As measured, unstrained B (β-rhombohedral, R-3m) has an electron mass of 4.5 m_e. r²SCAN gives α-rhombohedral boron (-1.6% biaxial strain parallel to (10-10)) (remark: doubtful) an effective mass of electrons of 0.70 m₀.

Experiment gives unstrained LaP (Fm-3m) a volume of 27.18 Å³/atom (diffraction). GGA-PBEsol gives rock-salt LaP (Fm-3m) (+1.5% uniaxial strain along [001]) a volume of 27.0 Å3/atom.

GGA-PBE gives hexagonal ScC2 (P6/mmm) a density of states N(E) averaged over approximately EF ± 0.2 eV of 0.353 states/eV per atom and a ⟨vF⟩ of 6.304 10⁵ m/s.

PET-OMAD-S (machine-learned potential) gives ilmenite-type magnesium metastannate a Voigt–Reuss–Hill shear modulus of 76.19 GPa, a Young's modulus (Voigt–Reuss–Hill average) of 195.2 GPa, a c11 of 282.8 GPa, a c12 of 122.3 GPa, a c13 of 83.07 GPa and a c33 of 215.4 GPa.

GGA-PBEsol predicts that trigonal Mg2SrN2 (P-3m1) (+0.8% [11-20] uniaxial strain) has a lowest q = 0 optical phonon frequency ν_opt (minus sign if imaginary) of 134.5 1/cm, an average lattice thermal conductivity at room temperature of 9.402 W/m-K, a κL perpendicular to c at room temperature of 10.57 W/m-K, a κL,c(300 K) of 7.074 W/m-K and an average lattice thermal conductivity of the isotopically pure crystal at room temperature of 9.536 W/m-K.

When Ni2Al3 (P-3m1) is measured, the density is 4.9 g/cm³ and a = 4.036, c = 4.896 Å. GGA-PBEsol gives δ-Ni2Al3 (P-3m1) a mass density of 4.884 g/cm3, an average nearest-neighbor distance of 2.419 Å, a cell length a of 3.998 Å, a cell parameter along the c axis of 4.872 Å and an average of the 11 shortest interatomic distances from the Ni site of 2.527 Å.

GGA-PBEsol gives SrHgO2 (R-3m) a mass density of 6.686 g/cm3, an average nearest-neighbor distance of 2.096 Å, a cell length a of 3.817 Å, a cell parameter along the c axis of 18.91 Å and an average of the 6 shortest interatomic distances from the Sr site of 2.505 Å.

MACE-MPA-0 (machine-learned potential) predicts that hexagonal close-packed calcium (starting from hexagonal close packing) has a total energy with respect to the face-centered cubic phase of 0.44 meV per atom.

GGA-PBEsol predicts that cuprite copper(I) oxide has a lowest q = 0 optical phonon frequency ν_opt (minus sign if imaginary) of 64.55 1/cm.

GGA-PBEsol gives rhombohedral GaBP2 (R3m) (+3% [11-20] uniaxial strain) an isotropic aggregate VS of 4.566 km s⁻¹ and a ΘD (elastic) of 596.7 K.

In experiments on unstrained Ag (cubic, Fm-3m), the resistivity is 1.59 μΩ cm (293 K). GGA-PBEsol predicts that hcp Ag (P63/mmc) (+1% biaxial strain in the (0001) plane) has an intrinsic resistivity at 300 K of 2.1 uOhm cm.

RPBE gives rock-salt MgS (Fm-3m) (+2% biaxial strain in the (001) plane, other dimensions held) a hole effective mass mh* harmonically averaged over directions of 0.510 m₀, a strain-induced change in total energy of 7.068 meV per atom and an average in-plane stress (σxx + σyy)/2 (tensile > 0) of 3.000 GPa.

HSE06@PBE gives tetragonal Al2GaBN4 (I-42m) (+1.6% (100) biaxial strain, out-of-plane dimension fixed) a theoretical band gap Eg of 4.30 eV.

GGA-PBE predicts that tetragonal AlNiRhTi (P4mm) has a density of states N(E) averaged over approximately EF ± 0.2 eV of 0.877 states/eV per atom and a ⟨vF⟩ of 2.916 10⁵ m/s.

LDA gives Sr2AsI (R-3m) a volume of 33.1 Å3/atom.

Experimentally, unstrained CeO2 (cubic fluorite, Fm-3m) has a highest zone-centre phonon of 464 cm⁻¹ (ceramic, 300 K, Raman scattering). SevenNet-0 (machine-learned potential) predicts that cubic cerium dioxide (-1% biaxial strain parallel to (001)) (remark: without LO-TO splitting) has a highest Γ-point phonon frequency of 425 1/cm.